Al$_{2}$Ga$_{3}$Sc$_{3}$N$_{8}$ (C2/m)
functional: HSE06 hybrid DFT
calculated maximum gap around the Fermi energy: 3.051 eV
calculated energy of the lowest unoccupied state relative to the highest occupied state: 3.051 eV

AuCsNH$_{3}$ (C2/c), Rb$_{\mathrm{Cs}}$, site fraction 1/8
functional: HSE03
calculated maximum gap around the Fermi energy: 0.870 eV
calculated energy of the lowest unoccupied state relative to the highest occupied state: 0.870 eV

chalcopyrite CdSnP2 (I-42d), Se substituting for Cd, 12.5% Se
functional: AK13
calculated maximum gap around the Fermi energy: 1.029 eV
calculated energy of the lowest unoccupied state relative to the highest occupied state: 1.029 eV
expt.: undoped CdSnP2 (I-42d): band gap 1.17 eV

La2Se3 (P21/m), neutral Se vacancy (6-fold site), 30-atom cell
functional: TASK
remark: doubtful: a label or description may not fit the structure that was computed
calculated maximum gap around the Fermi energy: 1.587 eV
expt.: undoped La2Se3 (I-43d): band gap 2.3 eV

Ga$_{4}$In$_{4}$Se$_{7}$Te (P1), Tl$_{\mathrm{In}}$ (site 1 of 4), site fraction 1/8
functional: TASK
calculated maximum gap around the Fermi energy: 0.839 eV
calculated energy of the lowest unoccupied state relative to the highest occupied state: 0.839 eV

Te$_{4}$O$_{9}$ (R-3), Hf$_{\mathrm{Te}}$ (6-fold site), site fraction 1/16
functional: r2SCAN meta-GGA
calculated maximum gap around the Fermi energy: 2.532 eV
calculated energy of the lowest unoccupied state relative to the highest occupied state: 0.000 eV

SnSe$_{5}$ (C2/m), Pb$_{\mathrm{Sn}}$, site fraction 1/6
functional: HISS
remark: doubtful
calculated maximum gap around the Fermi energy: 0.755 eV
calculated energy of the lowest unoccupied state relative to the highest occupied state: 0.755 eV

rock salt PbSe, Ru$_{\mathrm{Pb}}$, site fraction 1/16
functional: DFT-LDA
calculated maximum gap around the Fermi energy: 0.634 eV
calculated energy of the lowest unoccupied state relative to the highest occupied state: 0.000 eV
expt.: undoped PbSe (Fm-3m): band gap 0.26 eV (295 K, optical absorption edge)

Sc2PbHfO6 (R3), Mn substituting for Sc (site 2 of 2), 1 in 8
functional: DD-RSH-CAM
calculated maximum gap around the Fermi energy: 3.368 eV
calculated energy of the lowest unoccupied state relative to the highest occupied state: 0.000 eV
net spin magnetic moment per cell: 4 μB
largest local magnetic moment (spin contribution): 3.958 μB

MnMgC$_{2}$O$_{6}$ (R-3), Fe$_{\mathrm{Mn}}$, site fraction 1/4
functional: r2SCAN meta-GGA
remark: doubtful: the run may have ended in a false, metastable or unconverged electronic or spin state
calculated maximum gap around the Fermi energy: 1.769 eV
calculated energy of the lowest unoccupied state relative to the highest occupied state: 0.000 eV

Ga$_{3}$N$_{2}$P (I-4m2)
functional: TASK
calculated maximum gap around the Fermi energy: 0.709 eV
calculated energy of the lowest unoccupied state relative to the highest occupied state: 0.709 eV

Cs$_{2}$PSe$_{5}$ (P-1), As$_{\mathrm{P}}$, site fraction 1/4
functional: DD-PBE0
calculated maximum gap around the Fermi energy: 2.753 eV
calculated energy of the lowest unoccupied state relative to the highest occupied state: 2.753 eV

TiSn$_{2}$O$_{4}$ (P4$_{2}$/mbc), As$_{\mathrm{Sn}}$, site fraction 1/8
functional: r²SCAN+rVV10
calculated maximum gap around the Fermi energy: 0.728 eV
calculated energy of the lowest unoccupied state relative to the highest occupied state: 0.000 eV
expt.: TiSn2O4 (P42/mbc): optical gap 1.5 eV (roughly, the onset of the photovoltage, at an unstated temperature, by surface photovoltage spectroscopy, on a powder)

VCdNaO$_{4}$ (Cmcm)
functional: HSE06 hybrid DFT
calculated maximum gap around the Fermi energy: 4.783 eV
calculated energy of the lowest unoccupied state relative to the highest occupied state: 4.783 eV

Hg3Zn2Se5 (Cm), neutral Hg vacancy (site 2 of 3), 30-atom cell
functional: HSE06 hybrid DFT
calculated maximum gap around the Fermi energy: 0.859 eV
calculated energy of the lowest unoccupied state relative to the highest occupied state: 0.000 eV

HgN$_{2}$ (C2/m)
functional: r²SCAN+D3(BJ)-ATM+SOC
calculated maximum gap around the Fermi energy: 0.844 eV
calculated energy of the lowest unoccupied state relative to the highest occupied state: 0.844 eV

AlInLi$_{2}$Se$_{4}$ (I-42m), Ti$_{\mathrm{In}}$, site fraction 1/4
functional: HSE06 hybrid DFT
remark: doubtful
calculated maximum gap around the Fermi energy: 2.139 eV

Al$_{3}$P$_{2}$As (P2$_{1}$)
functional: DD-RSH-CAM
calculated maximum gap around the Fermi energy: 2.683 eV
calculated energy of the lowest unoccupied state relative to the highest occupied state: 2.683 eV

TiBaAs$_{2}$O$_{8}$ (C2/m), Ge$_{\mathrm{As}}$, site fraction 1/8
functional: HSE06 hybrid DFT
calculated maximum gap around the Fermi energy: 2.279 eV
calculated energy of the lowest unoccupied state relative to the highest occupied state: 2.279 eV
net spin magnetic moment per cell: 1 μB
largest local magnetic moment (spin contribution): 0.790 μB

ZrGeSSe3 (Cmc21), Sc substituting for Zr, 1 in 6
functional: HSE06+D3(BJ)
calculated maximum gap around the Fermi energy: 0.990 eV
calculated energy of the lowest unoccupied state relative to the highest occupied state: 0.000 eV

CuNaCsP (P2$_{1}$/m), Sn$_{\mathrm{P}}$, site fraction 1/8
functional: r²SCANh
remark: doubtful
calculated maximum gap around the Fermi energy: 0.636 eV

zinc blende ZnS, Pb$_{\mathrm{Zn}}$, site fraction 1/16
functional: DD-RSH-CAM
calculated maximum gap around the Fermi energy: 2.935 eV
calculated energy of the lowest unoccupied state relative to the highest occupied state: 2.935 eV
expt.: undoped ZnS (cubic, F-43m): band gap 3.8 eV (single crystal)

Zn$_{7}$S$_{4}$Se$_{3}$ (R3), Se$_{\mathrm{S}}^{0}$ (site 1 of 2), simulation box of 28 atoms
functional: DD-RSH-CAM
calculated maximum gap around the Fermi energy: 3.370 eV
calculated energy of the lowest unoccupied state relative to the highest occupied state: 3.370 eV

α-VLi$_{7}$N$_{4}$
functional: mBEEF
calculated maximum gap around the Fermi energy: 2.667 eV
calculated energy of the lowest unoccupied state relative to the highest occupied state: 2.667 eV

Al$_{2}$InBN$_{4}$ (P-42m), v$_{\mathrm{In}}^{0}$, simulation box of 32 atoms
functional: r2SCAN meta-GGA
remark: doubtful
calculated maximum gap around the Fermi energy: 1.267 eV

wurtzite CdSe (P6$_{3}$mc), Lu$_{\mathrm{Cd}}$, site fraction 1/18
functional: HSE06 hybrid DFT
calculated maximum gap around the Fermi energy: 1.571 eV
calculated energy of the lowest unoccupied state relative to the highest occupied state: 0.000 eV
expt.: undoped CdSe (hexagonal, P63mc): band gap 1.7 eV

LiNbO3-type ZnGeO$_{3}$, Se$_{\mathrm{Ge}}$, site fraction 1/8
functional: HSE06 hybrid DFT
calculated maximum gap around the Fermi energy: 3.212 eV
calculated energy of the lowest unoccupied state relative to the highest occupied state: 3.212 eV

TiCrAgS$_{4}$ (P2/m), Cd$_{\mathrm{Ag}}$ (site 1 of 2), site fraction 1/4
functional: HSE03
calculated maximum gap around the Fermi energy: 0.253 eV
calculated energy of the lowest unoccupied state relative to the highest occupied state: 0.000 eV
net spin magnetic moment per cell: 13 μB
largest local magnetic moment (spin contribution): 2.937 μB

AlInSe$_{3}$ (Cmc2$_{1}$)
functional: DD-r²SCANH
calculated maximum gap around the Fermi energy: 2.392 eV
calculated energy of the lowest unoccupied state relative to the highest occupied state: 2.392 eV

CsYIn2Br6 (R3)
functional: HSE06 hybrid DFT
calculated maximum gap around the Fermi energy: 3.560 eV
calculated energy of the lowest unoccupied state relative to the highest occupied state: 3.560 eV

Ga3Al3P4As2 (P3m1), neutral P vacancy (site 1 of 4), 48-atom cell
functional: HSE06 hybrid DFT
remark: doubtful
calculated maximum gap around the Fermi energy: 0.482 eV
net spin magnetic moment per cell: 0.500 μB
largest local magnetic moment (spin contribution): 0.060 μB

Mo$_{4}$S$_{7}$Te (Cm)
functional: HSE06+D3(BJ)
calculated maximum gap around the Fermi energy: 1.057 eV
calculated energy of the lowest unoccupied state relative to the highest occupied state: 1.057 eV